DFT results

We ran GGA-PBEsol on MgS2SeZn2 (space group P3m1) (+0.5% (0001) biaxial strain) and found that its atomic volume is 21.5 Å^3/atom.
When CoCuAl4 (space group R-3m) is calculated with GGA-PBEsol, the atomic volume is 15.2 Å^3/atom.
When SnPb3STeSe2 (space group Pmm2) (-1% uniaxial strain along [100]) is calculated with r²SCAN, the atomic volume is 29.9 Å^3/atom.
Measurements on PtTe (P63/mmc) find a volume of 19.93 Å³/atom (diffraction). When PtTe (space group P63/mmc) is calculated with CHGNet 0.3.0 (machine-learned potential), the atomic volume is 22.3 Å^3/atom.
We ran PET-OMat-S (machine-learned potential) on AlNi6Si (space group P4/mmm) and found that its atomic volume is 11.0 Å^3/atom.
When Mg2CdZn2Te5 (space group Imm2) is calculated with r2SCAN+D3(BJ), the atomic volume is 31.4 Å^3/atom.
When CsCdTlCl6 (space group P312) (-0.75% biaxial strain in the (0001) plane) is calculated with MACE-MPA-0 (machine-learned potential), the atomic volume is 37.1 Å^3/atom.
We ran MACE-MPA-0+D3(BJ) (machine-learned potential) on C5N4 (space group R3c) and found that its atomic volume is 20.3 Å^3/atom.
We ran GGA-PBEsol on AlCrMn (space group I4mm) and found that its atomic volume is 11.7 Å^3/atom.
When S2Se2SnV (space group P-3m1) is calculated with r2SCAN+rVV10, the atomic volume is 22.0 Å^3/atom.
We ran GGA-PBEsol on Co2LaMgP2 (space group P-3m1) and found that its atomic volume is 15.3 Å^3/atom.
In experiments on Cu (Fm-3m), the volume is 11.50 Å³/atom (diffraction). We ran r²SCAN on fcc Cu and found that its atomic volume is 11.4 Å^3/atom.
We ran PET-OMAD-S (machine-learned potential) on B2PSb (space group R3m) and found that its atomic volume is 14.6 Å^3/atom.
When Ir3Ru (space group Pmmm) is calculated with vdW-DF2, the atomic volume is 15.6 Å^3/atom.
In the lab, AlN (P63mc) shows a volume of 10.43 Å³/atom (diffraction). When cubic AlN (space group F-43m) is calculated with optB88-vdW, the atomic volume is 10.6 Å^3/atom.
We ran AM05 on Mn3Pt (space group Pm-3m) (+1% biaxial strain in the (110) plane) and found that its atomic volume is 11.7 Å^3/atom.
When AuIn4Ni (space group P4/mmm) is calculated with r²SCAN, the atomic volume is 21.5 Å^3/atom.
When Au2Cd3 (space group P-3m1) is calculated with r²SCAN, the atomic volume is 21.2 Å^3/atom.
We ran r2SCAN+rVV10 on GeMn2Pt (space group P4/mmm) and found that its atomic volume is 14.7 Å^3/atom.
We ran GFN1-xTB (tight binding) on Cu8Rh (space group I4/mmm) and found that its atomic volume is 13.9 Å^3/atom.
When Pt2SSe5Zr (space group P3m1) (+0.75% strain applied along the [0001] axis) is calculated with r2SCAN+D3(BJ), the atomic volume is 22.0 Å^3/atom.
We ran r2SCAN+D3(BJ) on BrHILa (space group R3m) (under an applied pressure of 2 GPa) and found that its atomic volume is 25.9 Å^3/atom.
We ran MACE-MPA-0 (machine-learned potential) on CSc2 (space group Pnnm) (remark: doubtful) and found that its atomic volume is 16.8 Å^3/atom.
We ran WC on Hf2NiIr (space group Fm-3m) and found that its atomic volume is 16.5 Å^3/atom.
We ran r²SCAN on Cd3HgS2Se2 (space group Pmm2) and found that its atomic volume is 27.2 Å^3/atom.
We ran GGA-PBEsol on AsAuPt6 (space group Fm-3m) and found that its atomic volume is 15.4 Å^3/atom.
We ran HSEsol on Al5AsSb4 (space group R3m) (under an applied pressure of 1.5 GPa) and found that its atomic volume is 26.8 Å^3/atom.
Experimentally, unstrained S2Si (I-42d) has a volume of 21.34 Å³/atom (diffraction). We ran PET-OMAD-S+D3(BJ) (machine-learned potential) on CdI2-type S2Si (+1% strain applied along the [11-20] axis) and found that its atomic volume is 16.8 Å^3/atom.
We ran r2SCANh on O11P4Pd2S (space group P2) and found that its atomic volume is 14.6 Å^3/atom.
When F (space group I4/m) (under an applied pressure of 1 GPa) is calculated with r2SCAN+D3(BJ) (remark: doubtful), the atomic volume is 14.0 Å^3/atom.
When Be2CdHgSe4 (space group I-4) is calculated with r²SCAN, the atomic volume is 22.3 Å^3/atom.
When Cs2H2FCl3 (space group Fmm2) is calculated with GGA-PBEsol, the atomic volume is 27.2 Å^3/atom.